Calculated properties

At the r2SCAN meta-GGA level, TiCuGaGe (Pmmm) shows a magnetization M of 0.00 μB per atom.
At the r2SCAN meta-GGA level, interstitial H in Ni6RuZn (P-6m2) shows a binding energy Eb of one inserted H atom of -0.06 eV, a V(host + one H atom) − V(host) of 1.9 Å³, a change in total magnetic moment of the cell on adding one H atom of -0.59 μ_B and a net magnetic moment reduction caused by one added H atom of 0.59 μ_B.
At the r2SCAN meta-GGA level, triclinic Ba3HSi5B7O24 (#1) shows a mass density of 3.60 g/cm3, an E_hull (compound itself excluded from the hull) of 43 meV/atom and an E_coh of 6.40 eV per atom.
According to r2SCAN+rVV10, tetragonal Cs2Cd6S7 (#113) has a mass density of 4.80 g/cm3, an E_hull (compound itself excluded from the hull) of 21 meV/atom and an E_coh of 3.01 eV per atom.
At the HSE06 hybrid DFT level, monoclinic LiCa5V3O9 (#12) (remark: the magnetic order is undecided) shows a maximum local magnetic moment of 2.19 μ_B, a saturation magnetisation μ_0M_s of 0.00 T and a min(E_non-FM) − EFM of -79 meV per magnetic atom.
According to r2SCAN+rVV10, rhombohedral Pd3PtAs8 (#148) has a magnetization M of 0.00 μB per atom.
At the DD-r2SCANH level, tetragonal LiScTiO4 (#91) shows a calculated VBM–CBM gap of 6.53 eV.
At the RPA, on RPBE's structures level, the (0001) surface of RhZnAl2 (P-3m1) (sites: 2) shows a RPA adsorption energy of CO of -0.22 eV.
According to r2SCAN meta-GGA, Gd3ScO6 (Cmc21) (remark: the magnetic order is undecided) has a maximum local magnetic moment of 6.86 μ_B, a saturation magnetisation μ_0M_s of 0.00 T and a min(E_non-FM) − EFM of -4 meV per magnetic atom.
According to r2SCAN meta-GGA, tetragonal HgBe4Te5 (#119) has a K0 of 55 GPa.
At the the study of adsorption in HSE06 (starting from r2SCAN+D4's structures) level, the (01-14) facet of trigonal La5Au2Bi3Sb2 (#164) shows an energy of hydrogen adsorption with the Heyd–Scuseria–Ernzerhof (HSE06) functional of -0.48 eV.
At the r2SCAN+U level, triclinic Gd3CuO6 (#2) shows a V/N of 13.4 Å³/atom.
At the HSE06 hybrid DFT level, RbBa3NbO6 (R-3c) shows a calculated VBM–CBM gap of 4.81 eV.
At the r2SCAN meta-GGA level, monoclinic CsTa9W4GaBi4 (#10) shows a V/N of 23.3 Å³/atom.
At the r2SCAN meta-GGA level, orthorhombic Fe5Ga2B2 (#64) shows a maximum local magnetic moment of 2.54 μ_B, a saturation magnetisation μ_0M_s of 0.00 T, an absolute DOS spin polarization at EF of 0.00 % and a min(E_non-FM) − EFM of -5 meV per magnetic atom.
At the r2SCAN meta-GGA level, FeB-type HfSi shows a magnetization M of 0.00 μB per atom.
At the the learned potential PET-MAD (on structures that it relaxed and DFT didn't) level, half-Heusler TiCoAs (ion: H, by: interstitial, charge: 0) shows a neutral H interstitial migration barrier along the lowest-energy path from a machine-learned potential of 0.63 eV and a migration barrier for interstitial H in a neutral cell in all three directions, by a learned potential of 0.63 eV.
At the r2SCAN meta-GGA level, monoclinic Zn2Sb(BO3)3 (#15) shows an ε_elec from r2SCAN of 3.54.
At the r2SCAN meta-GGA level, cubic V3Ni2Si (#227) shows a G-modulus of 110 GPa and an elastic modulus (E) of 278 GPa.
According to r2SCAN meta-GGA, monoclinic BaTeO3 (#11) has a calculated VBM–CBM gap of 3.15 eV. In experiments on it, the band gap is 3.7 eV (powder, diffuse reflectance).
According to r2SCAN meta-GGA, tetragonal BeAs2O6 (#136) has a G-modulus of 144 GPa and an elastic modulus (E) of 356 GPa.
According to r2SCAN meta-GGA, cubic CsHf2V3O12 (#198) has a mass density of 4.46 g/cm3, an E_hull (compound itself excluded from the hull) of -26 meV/atom and an E_coh of 6.41 eV per atom.
According to r2SCAN+rVV10, In3GaN4 (I-42m) has a mass density of 6.82 g/cm3, an E_hull (compound itself excluded from the hull) of 32 meV/atom and an E_coh of 4.03 eV per atom.
According to r2SCAN meta-GGA, monoclinic AgSCN has a calculated VBM–CBM gap of 2.69 eV. Measurements on AgSCN (C2/c) find a band gap of 3.4 eV (powder, nanostructure, diffuse reflectance).
According to r2SCAN+U, CuZn3B6O13 (Cm) has a formation energy of -2.28 eV per atom.
At the r2SCAN meta-GGA level, cubic SrCa3O4 (#221) shows a K0 of 109 GPa.
According to HSE06 hybrid DFT, rhombohedral TlIn(BO3)2 (#155) has a V/N of 10.9 Å³/atom.
According to r2SCAN meta-GGA, monoclinic PbGe12Si11O48 (#5) has a formation energy of -2.26 eV per atom.
At the r2SCAN meta-GGA level, interstitial He in NaZr8TaC8Sb2 (P3m1) shows a binding energy Eb of one inserted He atom of -0.74 eV, a V(host + one He atom) − V(host) of 2.9 Å³ and a change in total magnetic moment of the cell on adding one He atom of 0.00 μ_B.
According to r2SCAN meta-GGA, the (101) facet of monoclinic InAl4N5 (#4) has a surface energy of 2.20 J/m^2.
According to r2SCAN meta-GGA, tetragonal LaIr2Si2 (#129) has a G-modulus of 69 GPa and an elastic modulus (E) of 184 GPa.
At the r2SCANh level, triclinic Lu11AgTa4O28 (#1) (non-spin-polarized) shows a V/N of 12.6 Å³/atom.